DFT results

[GGA-PBEsol] chalcopyrite ZnSiP2 in I-42d, -1% uniaxial strain along [110]: volume = 18.6 Å³/atom
[r²SCAN] InHg2AgSe4 in I-42m: volume = 28.8 Å³/atom
[LDA] GeTe in R-3m: volume = 25.9 Å³/atom; vs observed: GeTe (Fm-3m): volume = 27.16 Å³/atom (diffraction)
[GFN1-xTB (tight binding)] ordered Ge0.8Sn0.2 in R3m: volume = 25.8 Å³/atom
[HSE] Ni8Li3Cu in P-3m1 (remark: doubtful): volume = 11.5 Å³/atom
[OFR2] GaTaHfC in P-3m1: volume = 15.0 Å³/atom
[GGA-PBEsol] cubic Li3Sb: volume = 17.1 Å³/atom; vs observed: volume = 17.64 Å³/atom (diffraction)
[GGA-PBEsol] AlNaGeO4 in I-4: volume = 14.1 Å³/atom
[LDA] A15 Nb3Si in Pm-3n, -0.5% uniaxial strain along [110]: volume = 15.9 Å³/atom; vs observed: unstrained Nb3Si (Pm-3m): volume = 18.79 Å³/atom (diffraction)
[r2SCAN+rVV10] RhAu2Zn3 in P4/mmm: volume = 14.6 Å³/atom
[r²SCAN] CuInSiSe4 in I-4: volume = 25.2 Å³/atom
[mBEEF] Al3In5 in Amm2: volume = 22.3 Å³/atom